{"compound": "Ti2Ag2CoCuAl2", "space_group": "P-4m2", "method": "hybrid DFT (HSE06)", "remark": "doubtful", "V/N [Å³/atom]": 15.0}
{"compound": "Ti5Co4Ag", "space_group": "P4/mmm", "method": "SevenNet-0 (machine-learned potential)", "elastic stiffness c44 [GPa]": 35.01, "Poisson's ratio (Hill)": 0.421, "longitudinal wave velocity of the polycrystalline aggregate [km/s]": 5.089, "S-wave velocity of the polycrystalline material [km/s]": 1.884, "Debye temperature from elastic constants [K]": 263.7}
{"compound": "Sn3SeTe2", "space_group": "I4/mmm", "system": "at 4 GPa", "method": "DFT (r2SCAN)", "a-axis length [Å]": 4.324, "cell parameter along the c axis [Å]": 18.30, "crystal density [g/cm3]": 6.700, "mean nearest-neighbour distance [Å]": 2.995, "d_min(Sn–first shell) [Å]": 2.930, "maximum first-shell bond length around tin [Å]": 3.131}
{"compound": "KZnBi", "space_group": "P4/nmm", "method": "PET-OMAD-S+D3(BJ) (machine-learned potential)", "elastic stiffness c44 [GPa]": 8.28, "Poisson's ratio (Hill)": 0.301, "longitudinal wave velocity of the polycrystalline aggregate [km/s]": 2.705, "S-wave velocity of the polycrystalline material [km/s]": 1.443, "Debye temperature from elastic constants [K]": 158.9}
{"compound": "NaLiRaSnS4", "space_group": "I-4", "system": "on the lattice of NaLiRaSnSe4", "method": "M06-2X", "optical absorption threshold at 10 per micron [eV]": 5.753, "R at 589 nm [%]": 9.815, "n at 589 nm": 1.912, "589 nm extinction coefficient": 0.000, "n at 193 nm": 2.150, "193 nm extinction coefficient": 0.927}
{"compound": "Fe3CoPt2Ni2", "space_group": "Pmmm", "system": "+1.5% uniaxial strain along [100]", "method": "DFT (PBEsol)", "density of states within about 0.2 eV of the Fermi energy [states/eV per atom]": 0.768, "spin polarisation of the electronic states near the Fermi level [%]": -40.11, "maximum local spin moment [μ_B]": 2.795, "strain energy E_s [meV atom⁻¹]": 1.543, "longitudinal stress in uniaxial tension (+) or compression (−) [GPa]": 2.868}
{"compound": "Nb3Au2", "space_group": "I4/mmm", "system": "-3% uniaxial strain along [001]", "method": "DFT (PBEsol)", "V/N [Å³/atom]": 17.1, "expt.": "unstrained Nb3Au2 (I4/mmm): volume = 17.34 Å³/atom (diffraction)"}
{"compound": "PdSnSe4", "space_group": "P21/c", "method": "SCAN+rVV10", "density of states within about 0.4 eV of the Fermi energy [states/eV per atom]": 0.318, "structural energy difference relative to the C2/m form [meV atom⁻¹]": 144.0}
{"compound": "SrCaWO5", "space_group": "P1", "method": "PET-OMat-S (machine-learned potential)", "V/N [Å³/atom]": 16.5}
{"compound": "C4H8N2O2Se", "space_group": "P-1", "system": "+1% biaxial strain in the (010) plane, other dimensions held", "method": "r2SCAN+D3(BJ)-ATM", "remark": "doubtful: the cell may not be fully relaxed", "m_e* [m_e]": 3.70}
{"compound": "Pb2Sc2O5", "space_group": "Pbam", "system": "at 6 GPa", "method": "DFT (r2SCAN)", "a-axis length [Å]": 5.737, "b-axis lattice constant [Å]": 11.32, "cell parameter along the c axis [Å]": 3.919, "crystal density [g/cm3]": 7.621, "mean nearest-neighbour distance [Å]": 2.093, "mean bond length between the Pb site and its 8 nearest neighbours [Å]": 2.734}
{"compound": "V4Fe4Zn3Cu", "space_group": "I4mm", "method": "DFT (r2SCAN)", "remark": "doubtful", "V/N [Å³/atom]": 12.5}
{"compound": "WOBr2I2", "space_group": "P1", "method": "r2SCAN+rVV10", "crystal density [g/cm3]": 5.866, "mean nearest-neighbour distance [Å]": 2.351, "a-axis length [Å]": 7.035, "b-axis lattice constant [Å]": 7.047, "cell parameter along the c axis [Å]": 7.565}
{"compound": "PuSe2 (plutonium diselenide)", "space_group": "P4/nmm", "method": "PET-OMat-S (machine-learned potential)", "formation energy [eV per atom]": -1.35}
{"compound": "LiO2Br", "space_group": "Cmcm", "method": "HSE06+D3(BJ)", "calculated minimum direct energy gap [eV]": 4.169}
{"compound": "GdAuCu4", "space_group": "F-43m", "method": "DFT (PBEsol)", "spin polarisation of the electronic states near the Fermi level [%]": -16.70}
{"compound": "CsKPdSi2", "space_group": "P3m1", "system": "on the lattice of CsRbPdSi2", "method": "DFT (r2SCAN)", "incompressibility [GPa]": 17}
{"compound": "MnNF", "space_group": "Pmn21", "system": "at 4 GPa", "method": "DFT (r2SCAN)", "V/N [Å³/atom]": 9.7}
{"compound": "VZrS2Se2", "space_group": "C2/m", "method": "hybrid DFT (HSE06)", "calculated bandgap energy [eV]": 0.00}
{"compound": "TaMnNi2", "space_group": "P4/mmm", "method": "hybrid DFT (HSE06)", "density of states within about 0.2 eV of the Fermi energy [states/eV per atom]": 0.213, "spin polarisation of the electronic states near the Fermi level [%]": -85.80, "maximum local spin moment [μ_B]": 3.057}
{"compound": "CoPd2PtTe6", "space_group": "R-3", "system": "at 0.5 GPa", "method": "SOGGA", "V/N [Å³/atom]": 21.8}
{"compound": "ordered Hf0.25Zr0.75N", "space_group": "C2/m", "system": "+0.75% uniaxial strain along [100]", "method": "SevenNet-l3i5 (machine-learned potential)", "V/N [Å³/atom]": 12.2}
{"compound": "NiPtBi3", "space_group": "P21/m", "method": "hybrid DFT (HSE06)", "V/N [Å³/atom]": 23.2}
{"compound": "GdAu2Li", "space_group": "Fm-3m", "method": "DFT (r2SCAN)", "formation energy [eV per atom]": -0.70}